First-principles data

With DFT (PBE), we obtain for a neutral Ti vacancy (next to 4 C and 2 N) in Ti2CN in P4/mmm (32-atom cell) an electronic density of states near the Fermi level (within about 0.4 eV) of 0.288 states/eV per atom.
Calculations on NbWCN in Pmm2 with PW91 yield an electronic density of states near the Fermi level (within about 0.4 eV) of 0.127 states/eV per atom.
With DFT (PBEsol), we obtain for Cl substituting for C (next to 3 Hf and 3 Zr) in Hf2Zr2C3N in R-3m (1 in 12) an electronic density of states near the Fermi level (within about 0.4 eV) of 0.250 states/eV per atom.
With DFT (PBEsol), we obtain for a neutral Nb vacancy (site 2 of 2) in Nb2WVO8 in Cmm2 (24-atom cell) (remark: not the ground state) an average displacement of first-nearest-neighbor atoms away from the defect site of 0.148 Å and a maximum displacement of a host atom from its unrelaxed position of 0.355 Å.
With DFT (PBE), we obtain for the (001) surface of gamma-TiCu in P4/nmm (17.8 Å film) an electronic density of states near the Fermi level (within about 0.2 eV) of 0.977 states/eV per atom.
Calculations on Hf2GaSi(100) surface in Pmn21 (7.4 Å thick film) with DFT (PBEsol) yield a γ_surf of 2.12 J/m².
Calculations on a slab model of the (110) surface of W (thickness ~11 Å, Fe replacing the outermost W atoms) with DFT (PBE) yield a mean distance to the closest neighbouring atom of 2.560 Å, a separation of the outermost nuclei along the surface normal of 8.385 Å and a nearest-neighbour distance from a substitution site to the rest of the slab of 2.510 Å.
Calculations on PbCdS2 in R-3m with PET-MAD-S 1.6 (machine-learned potential) yield a volume of 23.3 Å³/atom.
Calculations on In substituting for Hg (site 2 of 3) in HgZnS2 in P3m1 (1 in 9) with DFT (PBE) (remark: doubtful) yield a total magnetization of the cell of 0.485 Bohr magnetons and a max. atomic spin moment m_s of 0.022 Bohr magnetons.
With SevenNet-0 (machine-learned potential), we obtain for neutral Rh_Ru (next to 12 Ru) in Ru3Rh in P-6m2 (supercell size: 36 atoms, chemical potential limit: Ru-rich) a ΔE_f of -0.44 eV.
Calculations on neutral v_As (site 2 of 2) in Ga4PAs3 in Pmm2 (vs. pure elements, 32 atoms/cell) with r2SCAN meta-GGA (remark: doubtful: it includes the strain energy of another functional's geometry) yield a ΔE_f of 3.87 eV.
Calculations on N_O (4-fold site) in Sr2HfRuO6 in I4/m (dopant: N, 16.7%) with DFT (PBEsol) yield a lattice constant a of 5.627 Å, a c-axis length of 8.067 Å, an average of the 2 shortest interatomic distances from the doping site of 1.974 Å and a relative variation of the volume per atom of 0.751 %.
With SevenNet-l3i5+D3(BJ) (machine-learned potential), we obtain for YTaBr8 in P2 a formation energy per atom of -1.48 eV atom⁻¹.
With PW91, we obtain for KH(001) surface in Fm-3m (22.4 Å thick film) (remark: doubtful: it includes the strain energy of another functional's geometry) a γ_surf of 0.13 J/m².
With WC, we obtain for FeNi in Pm-3m an electronic density of states near the Fermi level (within about 0.4 eV) of 1.463 states/eV per atom, a near-E_F spin polarization of -79.08 % and a max. atomic spin moment m_s of 2.833 Bohr magnetons. When FeNi (alloy, Fm-3m) is measured, the ordered moment is 2.6 μB (for Fe, neutron diffuse scattering).
With DFT-LDA, we obtain for Ti2CuAl(110) surface in Pmmm (4.6 Å thick film) (remark: doubtful: the cells may differ in a second way, such as a distortion that only some of them made, so their differences needn't come from the stated change) an electron work function of 4.73 eV.
With PBE+D3(BJ), we obtain for NbSnS4 in P2/m a formation energy per atom of -0.77 eV atom⁻¹.
With DFT (PBEsol), we obtain for a free-standing 2D crystal of Pb3SiC2 (remark: doubtful) an electron work function of 4.61 eV.
Calculations on hexagonal BaCl2(10-10) surface (20.8 Å thick film) with DFT (PBE) (remark: doubtful: it includes the strain energy of another functional's geometry) yield a γ_surf of 0.22 J/m².
Calculations on wurtzite GaP(10-10) surface in P63mc (6.6 Å thick film) with PBE0@PBE yield an ionization energy of 6.08 eV. In the lab, GaP (F-43m) shows an ionisation energy of 5.86 eV.
With PBE+D3(BJ), we obtain for Te_I (site 3 of 6) in CuI in P3m1 (substitution level 1/18) a lattice constant a of 4.074 Å and a relative variation of the volume per atom of -0.177 %.
Calculations on HZn2PO5 in P-1 with PBE+D3(BJ) (remark: doubtful: it includes the strain energy of another functional's geometry) yield a formation energy per atom of -1.77 eV atom⁻¹.
Calculations on Mg2SnSiN4 in I-4 with DFT (PBE) yield a hole effective mass (harmonic mean over directions) of 1.087 mₑ, a G_VRH of 77.57 GPa, an aggregate Young's modulus Y (VRH) of 197.4 GPa, an elastic stiffness coefficient c11 of 218.5 GPa and an elastic stiffness coefficient c12 of 95.92 GPa.
With vdW-DF-cx, we obtain for Bi4InSbTe9 in Cm a calculated bandgap energy of 0.00 eV.
With DFT (PBEsol), we obtain for Zn_Al (next to 4 Sb) in Al4AsSb3 in Amm2 (substitution level 1/16) a calculated largest eigenvalue gap in the neighborhood of the Fermi level of 0.251 eV and a calculated HOMO-LUMO gap of 0.000 eV.
With DFT-LDA, we obtain for B2 PtAl(110) surface in Pm-3m (6.6 Å thick film) an electronic density of states near the Fermi level (within about 0.2 eV) of 0.374 states/eV per atom.
Calculations on neutral Va_O (site 2 of 3) in ZnV2O6 in C2 (36 atoms per supercell) with DFT (PBE) yield a maximum displacement of a host atom from its unrelaxed position of 0.983 Å.
With optB88-vdW, we obtain for orthorhombic LiGaS2(010) surface (11.8 Å thick film) an ionization energy of 6.60 eV.
With DFT (PBEsol), we obtain for O_N (site 2 of 4) in α-Si3N4 in P31c (substitution level 1/16) a substitution energy E_sub of 1.32 eV.
With DFT (PBE), we obtain for Y4BiSb3 in Pm-3m a G_VRH of 34.96 GPa, an aggregate Young's modulus Y (VRH) of 87.53 GPa, a maximum phonon frequency at Γ (simulation cell) of 158.6 1/cm, a ΔE_mix vs. Fm-3m YBi and Fm-3m YSb of 3.678 meV per atom, a polycrystalline Poisson's ratio ν (Hill average) of 0.252 and an isotropic aggregate V_P of 4.068 km s⁻¹.
Calculations on Si2GeO6 in C2 with r2SCAN meta-GGA yield a volume of 12.9 Å³/atom.
Calculations on Ti4PdPtNi2Si4 in Pm with DFT (PBE) yield a density of 7.096 g/cc, a mean distance to the closest neighbouring atom of 2.435 Å, a lattice constant a of 6.274 Å, a unit cell dimension b of 3.724 Å, a c-axis length of 7.238 Å and an interaxial angle β in the conventional cell of 90.09 degrees.